Simulation summary

Task: estimate the PET-MAD-S 1.6 (machine-learned potential) result for InMo3 (Fm-3m).
Answer: volume 16.7 Å³/atom

Q: What does GFN1-xTB (tight binding) give for Ni6Co2Si3Ge (P3m1, no. 156) (at a pressure of 10 GPa)?
A: The volume is 10.7 Å³/atom.

Task: estimate the r²SCAN result for CdCs2SeSO6 (R3m, no. 160).
Answer: volume 18.3 Å³/atom

Task: estimate the GGA-PBE result for Mo2NbCN2 (P3m1).
Answer: volume 10.6 Å³/atom

Q: What does rev-vdW-DF2 give for BP (P-6m2, no. 187)?
A: The volume is 15.9 Å³/atom.
Experiment gives BP (F-43m) a volume of 11.68 Å³/atom (diffraction).

Q: What does SevenNet-l3i5 (machine-learned potential) give for the potassium mercury arsenide KHgAs (P63/mmc, no. 194)?
A: The volume is 31.7 Å³/atom.
As measured, KHgAs (P63/mmc) has a volume of 29.24 Å³/atom (diffraction).

Q: What does r²SCAN give for the Ir-Pb compound IrPb (Pm-3m, no. 221)?
A: The volume is 19.2 Å³/atom.
Experimentally, IrPb (P63/mmc) has a volume of 19.21 Å³/atom (diffraction).

Q: What does MACE-MPA-0 (machine-learned potential) give for Ga2PAs (Cm, no. 8)?
A: The volume is 22.2 Å³/atom.

Q: What does GGA-PBEsol give for the magnesium cadmium zinc oxide MgCd2Zn3O6 (Cm, no. 8) (at a pressure of 15 GPa)?
A: The volume is 11.9 Å³/atom.

Task: estimate the rigid-ion Morse (force field) result for the barium calcium titanium oxide BaCaTi2O6 (P4/mmm, no. 123) ((001) in-plane biaxial strain of +0.5%).
Answer: volume 12.2 Å³/atom

Task: estimate the GGA-PBEsol result for NbTaLiNaO6 (R3, no. 146).
Answer: volume 12.0 Å³/atom

Q: What does PW91 give for CuPt-ordered In2PAs?
A: The volume is 28.4 Å³/atom.